TM run on MoPd4 in I4/mmm, no. 139 finished: density of states within about 0.2 eV of the Fermi energy = 1.015 states/eV per atom
r²SCAN run on Ti2Nb4Mo8AlAg in C2/m, no. 12, -1.6% [100] uniaxial strain finished: longest Al bond length in the first coordination shell = 2.785 Å, avg. transverse strain ε_T = 0.537 %
r2SCAN+rVV10 run on NiPtBi3 in P21/m, no. 11 finished: volume per atom = 23.0 Å³ per atom
SOGGA run on alpha-PbO2-type SnO2, under biaxial strain of -1.5% in the (100) plane finished: computed E_g^dir = 1.348 eV [lab value: SnO2 (Pbcn): band gap = 3.74 eV (film, optical transmission)]